First-principles data

| crystal | symmetry | case | method | remark | result | lab value |
|---|---|---|---|---|---|---|
| pyrite-type OsS2 | Pa-3 | - | BLYP | - | mean atomic volume 16 A^3/atom | volume = 14.79 Å³/atom (diffraction) |
| beta-GaSe | - | (0001) biaxial strain, ε = +0.8% | vdW-DF-cx | without LO-TO splitting | highest-frequency Γ mode without LO–TO splitting 301 1/cm | unstrained GaSe (hexagonal layered (beta), P63/mmc): highest zone-centre phonon = 306.4 cm⁻¹ (single crystal, Raman scattering) |
| SnPbGe2Se4 | Pm | - | rVV10 | - | mean atomic volume 27 A^3/atom | - |
| SnC | P63mc | - | PBE | - | mean atomic volume 16 A^3/atom | - |
| hexagonal GaP | - | (10-10) biaxial strain, ε = -1% | PBEsol | - | ΔE vs. the undeformed cell 2.531 meV per atom; direction-averaged in-plane stress σip (positive for tension) -1.924 GPa | - |
| Ge9Si2C5 | Pm | external pressure of 4 GPa | PBEsol+SOC | - | N(E) within ~0.4 eV of EF 0.252 states/eV per atom | - |
| Ni2Si | Fm-3m | - | PBE | - | N(E) within ~0.2 eV of EF 0.709 states/eV per atom; average electron speed at the Fermi level 4.332 10⁵ m/s | - |
| Co3Pd2Ge2Si3 | Cmmm | external pressure of 4 GPa | PBEsol | - | maximum first-shell bond length around germanium 2.628 Å; (V − V0)/V0 -4.216 % | - |
| CdMg5Te6 | C2 | +2% uniaxial strain along [010], other dimensions held | HSE06@PBE | - | calculated direct band gap 1.779 eV | - |
| Pt5PdGe2Si | Amm2 | - | PBEsol | - | mean atomic volume 15 A^3/atom | - |
| In6GaAlN8 | P3m1 | - | PBE | - | calculated band gap 0.5 eV | - |
| SnZnO2 | P4mm | external pressure of 2 GPa | PBE+D3(BJ) | - | mean atomic volume 15 A^3/atom | - |
| In6P3As2Sb | P-4m2 | -3.6% [110] uniaxial strain | PET-OMAD-S (machine-learned potential) | - | mean atomic volume 27 A^3/atom | - |
| CdZnGeO4 | Imma | - | PBE | - | effective mass of electrons 0.20 mₑ | - |
| MnZn7O8 | P3m1 | - | PBE+U | - | magnetization M 0.3 μB per atom | - |
| CoPt3Si4 | Pm | - | PET-OMat-S (machine-learned potential) | - | compression modulus 181 GPa | - |